DFT results

crystal; symmetry; case; method; remark; result; experiment
Ho2NiAgSb2; P-4m2, no. 115; -; GGA-PBEsol; -; volume 22.1 Å³ per atom; -
NaBe12S12Cl; R3, no. 146; -; r2SCAN meta-GGA; -; formation energy -1.19 eV per atom; -
NaLiPtSn; F-43m, no. 216; -; r2SCAN meta-GGA; -; formation energy -0.47 eV per atom; -
PbTaSe2; P-6m2, no. 187; -; GGA-PBE; -; volume 24.9 Å³ per atom; volume 23.96 Å³/atom (diffraction)
TaO2Cl; Cmcm, no. 63; -; r²SCAN+rVV10; -; "density 6.54 g/cm³; energy above competing phases 9 meV/atom; cohesive energy 6.52 eV/atom"; -
TmRhS3; R-3, no. 148; -; HSE06 hybrid DFT; 4f levels left out; theoretical least direct gap 1.78 eV; -
B in Si(001) (strain +1%, Δμ_As = −0.66 eV); -; -; our DFT code (LDA); -; "clearing potential -0.913 eV; mean surface stress 1.95 N/m; distance to a phase boundary 0.25 eV; segregation energy 0.00570 eV"; -
ScMg2Al20; Cmmm; -; r2SCAN meta-GGA; -; "density 2.75 g/cm³; energy above competing phases 40 meV/atom; cohesive energy 3.49 eV/atom; states at Fermi level 0.39 per eV per atom"; -
Ba2Au; P-3m1, no. 164; (0001) face; GGA-PBE; -; work function 2.46 eV; -
Cs2SeS; Pmc2_1, no. 26; -; r²SCAN+rVV10; -; formation energy -1.16 eV per atom; -
ScPdAu2; I4/mmm, no. 139; (1 1 2) face; RPBE; -; "adsorption energy of C by RPBE 3.96 eV; adsorption energy of CH3 by RPBE 1.13 eV; adsorption energy of C less that of CH3 by RPBE 2.83 eV"; -
LaRhGe; Pnma, no. 62; -; GGA-PBEsol; -; formation energy -0.90 eV per atom; -
KHf8Os6Au4; P4/mmm, no. 123; -; r2SCAN meta-GGA; -; theoretical band gap 0.00 eV; -
CrOBr; Pmmn, no. 59; -; r²SCAN+U+rVV10; -; "density 4.71 g/cm³; energy above competing phases 59 meV/atom"; -
cubic KBiO3; Pn-3, no. 201; V_O⁰ defect, O-rich limit; r2SCAN meta-GGA; -; formation energy 1.57 eV; -
as-grown Si:Ga (Ga concentration 10^19.8 cm⁻³, growth at 1200 °C); -; -; VASP (PBEsol with hybrid band edges); -; "log10 of the holes per cm³ 19.80; supersaturation -0.137 eV"; -
spinel Ag2MoO4; -; V_O⁰ defect; r2SCAN meta-GGA; -; change of the net moment by a vacancy 0.00 μB; -
Zn3Sb4O6F6; I-43m, no. 217; -; r2SCAN meta-GGA; -; formation energy -1.98 eV per atom; -
LiY2BCl2; P-3m1, no. 164; -; the learned potential PET-MAD, at its own relaxed structure and not DFT's; -; "volume in a learned potential, at its own relaxed structure 20.39 Å³ per atom; formation energy in a learned potential, at its own relaxed structures -1.457 eV per atom; energy above rivals in a learned potential, at its own relaxed structures 45 meV per atom"; -
Lu2ScB3O9; C2/c, no. 15; -; r2SCAN meta-GGA; -; magnetic moment 0.00 μB per atom; -
NdNiSn; Pnma, no. 62; -; r2SCAN meta-GGA; -; formation energy -0.65 eV per atom; -
Mn2SCl2; P-3m1, no. 164; -; r²SCAN+rVV10; -; volume 20.3 Å³ per atom; -
Pb4SF6; P-43m, no. 215; -; r2SCAN meta-GGA; -; "density 7.44 g/cm³; energy above competing phases 96 meV/atom; cohesive energy 3.89 eV/atom"; -
K2MgBr4; I4/mmm, no. 139; -; r2SCAN meta-GGA; -; "density 3.08 g/cm³; energy above competing phases 29 meV/atom; cohesive energy 3.10 eV/atom"; -
ZnTe, doped with 10^16.9 cm⁻³ As, grown at 600 °C with anion share 0.3; -; -; VASP (PBEsol with hybrid band edges); in holes, at the solubility limit; log10 of the doping limit per cm³ 18.29; -
HfO2: monoclinic HfO2 with 3 C and 1 Ti added, and 1 Hf and 1 O removed, in charge state +2, structure 4b6c3e; -; -; our DFT code (PBEsol); -; energy from the start -2.46 eV; -
O-doped Al29Ga14In5N48; -; -; VASP (PBEsol, Makov-Payne); -; "(+/−) depth -0.232 eV; correlation energy U 0.541 eV; optical ionisation energy 0.522 eV"; -
Li4CuCl5; I4/m, no. 87; -; r²SCAN+rVV10; -; formation energy -1.79 eV per atom; -
ZrNCl; R-3m; -; a fit to the RPA's screening (on r²SCAN's bands); -; inverse range of the screening 1.37 Å⁻¹; -
YCuAs2; P4/nmm, no. 129; -; r2SCAN meta-GGA; -; "density 6.70 g/cm³; energy above competing phases -22 meV/atom; cohesive energy 4.37 eV/atom; states at Fermi level 0.21 per eV per atom"; -
HgHf2CS2; R-3m, no. 166; -; r²SCAN+rVV10; -; formation energy -1.18 eV per atom; -
rocksaline MgWN2; -; -; HSE06 hybrid DFT; -; theoretical least direct gap 2.41 eV; -